Calculated properties

FrCs3Cl4 in Cmmm by DFT (r2SCAN) (remark: doubtful) -> hole eff. mass (directional harmonic avg.) 1.877 m_0
PNO2F6 in C2/m, monoclinic by HSE06+D3(BJ) (remark: without LO-TO splitting) -> highest-frequency Γ mode without LO–TO splitting 2519 1/cm
Fe3Ni2 in I4/mmm, tetragonal by DFT (r2SCAN) -> magnetic moment 1.96 μ_B/atom; vs experiment: Fe0.6Ni0.4 (alloy, Fm-3m): saturation moment per atom 1.8 μB (experimental value quoted from Swartzendruber et al.)
ZnFeSb in P4/nmm, tetragonal, on the lattice of CuFeSb by DFT (PBEsol) -> near-Fermi-level density of states (DOS, window half-width ≈ 0.2 eV) 0.925 states/eV per atom, electron spin polarization in an energy window around E_F -58.17 %, largest atomic spin magnetic moment 0.478 Bohr magnetons
SnInSeS in R3m, rhombohedral by DFT (PBEsol) (remark: without LO-TO splitting) -> highest-frequency Γ mode without LO–TO splitting 157 1/cm
α-oxygen, at 1.5 GPa by HSE06+D3(BJ) -> cell volume per atom 15.2 Å³/atom
211 MAX phase Ta2AlC, -2.4% biaxial strain in the (10-10) plane by DFT (r2SCAN) (remark: without LO-TO splitting) -> highest-frequency Γ mode without LO–TO splitting 706 1/cm
Ta5Pt2 in I4/mmm, tetragonal by SOGGA -> lowest Γ-point phonon frequency excluding acoustic modes (imaginary reported as negative) 69.49 1/cm
LiMgSb in P63mc by DFT (r2SCAN) -> crystal density 3.479 g/cm³, average nearest-neighbor distance ⟨d_NN⟩ 2.835 Å, length of lattice vector a 4.657 Å, unit-cell parameter c 7.775 Å, average of the 7 shortest interatomic distances from the Mg site 3.040 Å
LiTeF6 in Fm-3m, cubic by DFT (LDA) -> near-Fermi-level density of states (DOS, window half-width ≈ 0.2 eV) 0.411 states/eV per atom
NiSi2P3 in Imm2, orthorhombic, +3% uniaxial strain along [100] by DFT (PBEsol) -> cell volume per atom 17.2 Å³/atom
Ti2MoC in C2/m, monoclinic by optB88-vdW (remark: doubtful: it includes the strain energy of another functional's geometry) -> formation enthalpy -0.48 eV atom⁻¹
Na5H4Cl in Immm, orthorhombic by hybrid DFT (HSE06) -> cell volume per atom 16.2 Å³/atom
BaZnCd3 in I4mm, tetragonal, on the lattice of BaZnIn3 by DFT (LDA) -> theoretical band-gap energy 0.00 eV
Ca2SnTe3 in P-3m1, trigonal by GLLB-SC -> theoretical smallest direct gap 2.182 eV
Cd4MgSe5 in I-4m2 by DFT (r2SCAN) -> m_e* 0.13 m_0
AgCdPO4 in I-4, tetragonal, on the lattice of NaCdPO4 by DFT (r2SCAN) -> lowest Γ-point phonon frequency excluding acoustic modes (imaginary reported as negative) 52.01 1/cm, one-third of the trace of the high-frequency dielectric tensor 2.965, long-wavelength refractive index n_∞ averaged over polarisation directions 1.722, signed birefringence (n_ε − n_ω) -0.022
GaPO4 (gallium phosphate) in C2221, orthorhombic by M06-HF -> theoretical band-gap energy 14.07 eV; vs experiment: GaPO4 (P3121): band gap 7.1 eV
BaSr2Sc3Sn3H3 in R32, rhombohedral by DFT (PBEsol) -> formation enthalpy -0.56 eV atom⁻¹
Li2In in I4/mmm, on the lattice of Mg2In by DFT (PBEsol) -> bulk resistivity at room temperature 15.0 micro-ohm cm
phi-AgIn2 by r2SCAN+rVV10 -> cell volume per atom 22.1 Å³/atom; vs experiment: volume 22.17 Å³/atom (diffraction)
KNa2Sb in Fm-3m, cubic, -1.6% biaxial strain in the (001) plane by DFT (PBEsol) (remark: without LO-TO splitting) -> highest-frequency Γ mode without LO–TO splitting 152 1/cm
Sc2InAlGaN5 in Cm, monoclinic by PET-MAD-S 1.6 (machine-learned potential) -> formation enthalpy -1.14 eV atom⁻¹
Mg2Ru2O8ClF in Cm, monoclinic by DFT (r2SCAN) (remark: doubtful: the cell and its end members may not have kept one structure) -> E_mix (ref. MgRuO4F and MgRuO4Cl, both C2/m) 3.951 meV per atom
GdOF (gadolinium oxyfluoride) in P4/nmm, tetragonal by PBEsol+U -> largest atomic spin magnetic moment 6.851 Bohr magnetons
δ-AuSn in P63/mmc, +1% uniaxial strain along [0001] by GAM -> near-Fermi-level density of states (DOS, window half-width ≈ 0.2 eV) 0.387 states/eV per atom, mean Fermi velocity ⟨v_F⟩ 10.67 10⁵ m/s, strain energy 0.536 meV per atom, applied uniaxial stress (σ > 0 for tension) 0.640 GPa
Sn3GeSe4 in Cm, at 0.5 GPa by LC-ωPBE -> theoretical band-gap energy 4.69 eV
Na3EuBi2S6 in C2/m, monoclinic by HSE12s -> magnetic moment 0.50 μ_B/atom
Ti2Sn in P63/mmc, hexagonal, +3% biaxial strain in the (0001) plane by hybrid DFT (HSE06) -> cell volume per atom 18.8 Å³/atom; vs experiment: unstrained Ti2Sn (P63/mmc): volume 17.81 Å³/atom (diffraction)
Zr3Co6Al2In in Immm, orthorhombic by DFT (LDA) -> near-Fermi-level density of states (DOS, window half-width ≈ 0.4 eV) 0.745 states/eV per atom, electron spin polarization in an energy window around E_F 12.38 %, largest atomic spin magnetic moment 0.449 Bohr magnetons
LaCo2In2B in P4/mmm, tetragonal by hybrid DFT (HSE06) -> near-Fermi-level density of states (DOS, window half-width ≈ 0.2 eV) 0.328 states/eV per atom, electron spin polarization in an energy window around E_F -2.98 %, largest atomic spin magnetic moment 1.661 Bohr magnetons
Zr2AgAl in P4/mmm, tetragonal, +0.5% uniaxial strain along [110] by hybrid DFT (HSE06) (remark: doubtful: the average over energy may be far from the value at the Fermi level itself, and can even change the other way) -> near-Fermi-level density of states (DOS, window half-width ≈ 0.2 eV) 0.626 states/eV per atom